DFT results

hexagonal molybdenum nitride MoN in P63/mmc, No. 194, biaxially strained by +1% in the (0001) plane / PBE / mean atomic volume 10.2 A^3/atom; vs lab value: unstrained MoN (P63mc): volume 10.01 Å³/atom (diffraction)
trigonal intermetallic NbMo2 in P-3m1, No. 164, biaxially strained by +2.4% in the (0001) plane / PBEsol / mean atomic volume 16.3 A^3/atom
monoclinic Ga3PAs2 in Cm, No. 8, Cm configuration / PBEsol / mean atomic volume 21.8 A^3/atom
rhombohedral ordered GaAs0.8Sb0.2 in R3m, No. 160 / PET-OMat-S (machine-learned potential) / mean atomic volume 25.0 A^3/atom
ZrMo5N6 in C2/m / PBEsol / mean atomic volume 10.1 A^3/atom
tetragonal ordered Zr0.5Ti0.5O2 in I-4m2, No. 119 / PBEsol / mean atomic volume 12.7 A^3/atom
LiLa4AuO8 in Cmmm / SevenNet-0+D3(BJ) (machine-learned potential) / mean atomic volume 14.0 A^3/atom; vs lab value: volume 14.80 Å³/atom (diffraction)
L12 Ni3Ge / PBEsol / mean atomic volume 11.0 A^3/atom
WMoS2Se2 in Cm, -1.5% biaxial strain in the (100) plane / PET-OMAD-S+D3(BJ) (machine-learned potential) / mean atomic volume 17.2 A^3/atom
LaAlTe3 in P3m1 / MACE-MPA-0+D3(BJ) (machine-learned potential) / mean atomic volume 34.7 A^3/atom
body-centered cubic Ta, biaxially strained by -2% in the (001) plane / PBEsol / mean atomic volume 17.3 A^3/atom; vs lab value: unstrained Ta (Im-3m): volume 18.06 Å³/atom (diffraction)
cubic Au in Fm-3m, No. 225 / PBEsol / mean atomic volume 17.2 A^3/atom; vs lab value: volume 16.88 Å³/atom (293 K, diffraction)
tetragonal strontium hafnium niobium oxide Sr2HfNbO6 in P4/mmm, No. 123 / MACE-MPA-0 (machine-learned potential) / mean atomic volume 13.9 A^3/atom
trigonal intermetallic AuCu7In4 in P-3m1, No. 164 / PBEsol / mean atomic volume 15.0 A^3/atom
orthorhombic intermetallic Fe3CoPt3Ni5 in Pmm2, No. 25 / optB86b-vdW / mean atomic volume 12.2 A^3/atom
orthorhombic intermetallic Fe2Pt3Ni3 in Pmm2, No. 25, biaxially strained by +1.6% in the (001) plane / PET-OMat-S (machine-learned potential) / mean atomic volume 13.4 A^3/atom